formula	space group	case	theory	volume per atom [Å³/atom]	expt.
wurtzite CdSe	P63mc	-	LDA	27.2	volume 28.05 Å³/atom (diffraction)
NaCl-type BaTe	-	(110) biaxial strain, ε = +1%	PET-OMat-S+D3(BJ) (machine-learned potential)	43.3	unstrained BaTe (Fm-3m): volume 42.62 Å³/atom (diffraction)
rock-salt HfN	No. 225	uniaxially strained by +0.8% along [110]	r2SCAN	11.6	unstrained HfN (Fm-3m): volume 11.53 Å³/atom (diffraction)
L12 LaPd3	Pm-3m	-	PET-OMat-S (machine-learned potential)	18.9	volume 18.98 Å³/atom (diffraction)
Hf2Ge	No. 140	-	PBEsol	18.8	-
TaMoCN	No. 156	-	BLYP	11.3	-
HgGa2	No. 225	-	revPBE	23.8	-
antifluorite Rb2Te	No. 225	-	PBE	53.0	-